Calculated properties

Formula & Symmetry & System & Functional & Result & experiment \\
\hline
Mn2LaSr3O8 & Amm2 & - & r2SCAN+U & formation energy -2.9 eV/atom & - \\
VC2 & P6/mmm & spin polarization neglected & GGA-PBE & density 5.02 g/cm³; cohesive energy 6.29 eV/atom; states at Fermi level 0.49 per eV per atom & - \\
SrU2O6 & Immm & - & r2SCAN meta-GGA & density 9.05 g/cm³; energy above competing phases 48 meV/atom; cohesive energy 6.82 eV/atom & - \\
LuSbO4 & C2/c & - & r2SCAN+rVV10 & calculated band gap 2.9 eV & - \\
Al2Fe3CoO8 & Imm2 & - & r2SCAN+U & largest atomic moment 3.98 μB; magnetisation 0.24 T; lead of parallel spins over the best other order -65 meV per magnetic atom & - \\
Gd5Pd2Bi & I4/mcm & - & GGA-PBE & volume 27 Å³/atom & - \\
MnTe & P-3m1 & - & r2SCAN+rVV10 & largest atomic moment 4.26 μB; magnetisation 0.00 T; lead of parallel spins over the best other order -243.7 meV per magnetic atom & MnTe (NiAs type, P63/mmc): ordered moment = 5 μB (for Mn) \\
Ru2NiZrB2 & Cmmm & - & r2SCAN meta-GGA & shear modulus 128 GPa; Young's modulus 330 GPa & - \\
ordered Cs0.8Rb0.2Cl & I4/m & - & GGA-PBE & calculated least direct gap 4.82 eV & - \\
BeLi3RbO3 & Aem2 & - & HSE06 hybrid DFT & calculated band gap 6.1 eV & - \\
RbBaGaThTe5 & Cmc21 & - & r2SCAN+rVV10 & density 5.69 g/cm³; energy above competing phases 39 meV/atom; cohesive energy 4.07 eV/atom & - \\
Lu2TaO6H & Pc & - & HSE06 hybrid DFT & volume 11 Å³/atom & - \\
FeCu4Ge2S7 & C2 & - & r2SCAN meta-GGA & largest atomic moment 3.20 μB; magnetisation 0.00 T; lead of parallel spins over the best other order -6 meV per magnetic atom & - \\
Cu3Si & I4/mmm & - & r2SCAN meta-GGA & volume 12 Å³/atom & - \\
Ag2MoO6Se & P63 & - & r2SCAN+U & magnetic moment 0.0 μB/atom & - \\
BeCN2 & I-42d & - & GGA-PBE & density 2.10 g/cm³; energy above competing phases 19 meV/atom; cohesive energy 5.96 eV/atom & - \\
Ni2Mg4SiO8 & I4/mmm & - & r2SCAN+U & lead of parallel spins over the best other order -117 meV per magnetic atom & - \\
half-Heusler ScNiSb & F-43m & - & HSE06 with spin-orbit coupling & calculated band gap 0.3 eV & band gap = 0.38 eV (Arrhenius fit of resistivity) \\
InAgS2 & R-3m & - & r2SCAN+rVV10 & formation energy -0.5 eV/atom & - \\
Cr3F8 & Pm & - & r2SCAN+U & magnetic moment 0.0 μB/atom & - \\
HgTlBr3 & Pnma & - & HSE06 hybrid DFT & calculated least direct gap 2.92 eV & - \\
IrOsUSi2 & P4/nmm & - & r2SCAN meta-GGA & volume 17 Å³/atom & - \\
HgZnGeS4 & Pc & - & HSE06 hybrid DFT & volume 23 Å³/atom & - \\
Be2BH4F3 & C2 & - & r2SCAN+rVV10 & formation energy -1.6 eV/atom & - \\